Computed values

Within DFT (r2SCAN), gallium on the germanium site (3-fold site) in Ge2N4Zr [No. 160] (site fraction 1/8) is found to have a computed widest DOS gap near the Fermi level EF of 1.665 eV and a computed energy gap between occupied and unoccupied states of 0.000 eV.

Selenium on the sulfur site (site 1 of 2) in Ca5S6Sr [No. 12] (site fraction 1/18) was studied in hybrid DFT (HSE06), where its computed widest DOS gap near the Fermi level EF equals 3.387 eV and its computed energy gap between occupied and unoccupied states equals 3.387 eV.

Within DD-RSH-CAM, a neutral cadmium-on-zinc antisite defect in Cd2MgO4Zn [No. 10] (32-site supercell) is found to have a computed widest DOS gap near the Fermi level EF of 2.840 eV and a computed energy gap between occupied and unoccupied states of 2.840 eV.

Within DFT-PBEsol, a neutral hydrogen monovacancy in CsCl-type rubidium hydride (32-site supercell) is found to have a computed widest DOS gap near the Fermi level EF of 1.705 eV and a computed energy gap between occupied and unoccupied states of 0.283 eV. In the lab, undoped RbH (Fm-3m) shows an optical gap of 4.91 eV (at an unstated temperature, by optical transmission).

Within hybrid DFT (HSE06), a neutral copper interstitial in AcHgIO6 [No. 149] (27-site supercell) is found to have a computed widest DOS gap near the Fermi level EF of 2.101 eV and a computed energy gap between occupied and unoccupied states of 0.000 eV.

Arsenic on the phosphorus site (site 1 of 2) in Al3P2Sb [No. 156] (site fraction 1/18) was studied in DFT-PBEsol, where its computed widest DOS gap near the Fermi level EF equals 0.202 eV and its computed energy gap between occupied and unoccupied states equals 0.202 eV.

Within hybrid DFT (HSE06), AuC8Si7 [No. 1] (middle impurity pair) is found to have a computed widest DOS gap near the Fermi level EF of 1.885 eV and a computed energy gap between occupied and unoccupied states of 0.000 eV.

I substituting for Cl in cubic perovskite TlMnCl3 [Pm-3m] (1 in 18) was studied in DD-PBE0, where its computed widest DOS gap near the Fermi level EF equals 4.710 eV, its computed energy gap between occupied and unoccupied states equals 4.710 eV, its net spin magnetic moment per cell equals 0.000 Bohr magnetons and its largest single-site spin moment (m_max) equals 4.564 Bohr magnetons.